## MgLiCsTe$_2$ [C2/m, No. 12]
PBEsol results
remark: without LO-TO splitting
maximum zone-center phonon frequency (no LO-TO splitting): 332 cm⁻¹

## LiNbO3-type TiZnO$_3$ [R3c, No. 161]
r2SCAN results
remark: without LO-TO splitting
maximum zone-center phonon frequency (no LO-TO splitting): 783 cm⁻¹

## Li$_2$H$_4$O$_2$BrI [Pmm2, No. 25]
LDA results
remark: without LO-TO splitting
maximum zone-center phonon frequency (no LO-TO splitting): 3306 cm⁻¹

## SnHf$_2$SSe$_5$ [Cm, No. 8], under uniaxial strain of +1% in the [010] direction
vdW-DF2 results
remark: without LO-TO splitting
maximum zone-center phonon frequency (no LO-TO splitting): 286 cm⁻¹

## Ge$_2$Se$_3$ [R$\bar{3}$m, No. 166]
LDA results
remark: without LO-TO splitting
maximum zone-center phonon frequency (no LO-TO splitting): 258 cm⁻¹

## YNiZn4 [P-6m2]
MACE-MPA-0 (machine-learned potential) results
remark: without LO-TO splitting
maximum zone-center phonon frequency (no LO-TO splitting): 258 cm⁻¹

## AlZr$_2$Ti [I4/mmm, No. 139]
PET-MAD-S 1.6 (machine-learned potential) results
remark: without LO-TO splitting
maximum zone-center phonon frequency (no LO-TO splitting): 245 cm⁻¹

## B1 InAs
GFN1-xTB (tight binding) results
remark: without LO-TO splitting
maximum zone-center phonon frequency (no LO-TO splitting): 208 cm⁻¹
experimental value: InAs (zinc blende, F-43m): highest zone-centre phonon = 217.3 cm⁻¹ (300 K, Raman)

## ZrGe [Cmcm, No. 63], under biaxial strain of -1.5% in the (001) plane
HSE06 results
remark: without LO-TO splitting
maximum zone-center phonon frequency (no LO-TO splitting): 261 cm⁻¹

## ZnSiN2 [R3m]
PET-OMat-S+D3(BJ) (machine-learned potential) results
remark: without LO-TO splitting
maximum zone-center phonon frequency (no LO-TO splitting): 1008 cm⁻¹

## AgCNS [Pnnm], +1.5% biaxial strain in the (001) plane
HSE06 results
remark: without LO-TO splitting
maximum zone-center phonon frequency (no LO-TO splitting): 2257 cm⁻¹
experimental value: unstrained AgCNS (C2/c): highest zone-centre phonon = 2150 cm⁻¹ (powder, Raman)

## Bi$_2$LaO$_4$Br [P4/mmm, No. 123], under uniaxial strain of +0.8% in the [100] direction
r²SCAN+D3(BJ)-ATM results
remark: without LO-TO splitting
maximum zone-center phonon frequency (no LO-TO splitting): 513 cm⁻¹

## Cd$_2$Sr$_2$SiGe [P4mm, No. 99]
MACE-MPA-0 (machine-learned potential) results
remark: without LO-TO splitting
maximum zone-center phonon frequency (no LO-TO splitting): 202 cm⁻¹

## Ga$_3$P$_2$As [P3m1, No. 156], under biaxial strain of -2.25% in the (0001) plane
PBEsol results
remark: without LO-TO splitting
maximum zone-center phonon frequency (no LO-TO splitting): 374 cm⁻¹

## ZnLiPO$_4$ [I$\bar{4}$, No. 82], +1% [100] uniaxial strain, lateral dimensions fixed
r2SCAN results
remark: without LO-TO splitting
maximum zone-center phonon frequency (no LO-TO splitting): 1023 cm⁻¹

## Gd$_2$BaO$_3$ [P$\bar{3}$m1, No. 164]
MACE-MPA-0 (machine-learned potential) results
remark: not the ground state; without LO-TO splitting
maximum zone-center phonon frequency (no LO-TO splitting): 312 cm⁻¹

## LiKS [P4/nmm, No. 129]
PBEsol results
remark: without LO-TO splitting
maximum zone-center phonon frequency (no LO-TO splitting): 410 cm⁻¹

## α-Mg$_2$C$_3$, under biaxial strain of -2.4% in the (001) plane
PBEsol results
remark: without LO-TO splitting
maximum zone-center phonon frequency (no LO-TO splitting): 1772 cm⁻¹

## NiRu$_2$Mo$_3$ [P$\bar{6}$m2, No. 187]
HSEsol results
remark: without LO-TO splitting
maximum zone-center phonon frequency (no LO-TO splitting): 259 cm⁻¹

## Co$_2$SbAsSe$_2$ [P2$_1$, No. 4]
HSE06 results
remark: without LO-TO splitting
maximum zone-center phonon frequency (no LO-TO splitting): 324 cm⁻¹

## BiSnIn$_2$Cu [P3m1, No. 156]
MACE-MPA-0 (machine-learned potential) results
remark: without LO-TO splitting
maximum zone-center phonon frequency (no LO-TO splitting): 130 cm⁻¹

## WMgCl$_6$ [R$\bar{3}$, No. 148]
MACE-MPA-0 (machine-learned potential) results
remark: without LO-TO splitting
maximum zone-center phonon frequency (no LO-TO splitting): 339 cm⁻¹

## Pb$_5$Se$_4$Te [C2/m, No. 12], under uniaxial strain of +1.5% in the [001] direction
SevenNet-0 (machine-learned potential) results
remark: without LO-TO splitting
maximum zone-center phonon frequency (no LO-TO splitting): 120 cm⁻¹

## GaRuZn [Pmmm, No. 47], at the lattice parameters of MgRuGa
PBEsol results
remark: without LO-TO splitting
maximum zone-center phonon frequency (no LO-TO splitting): 299 cm⁻¹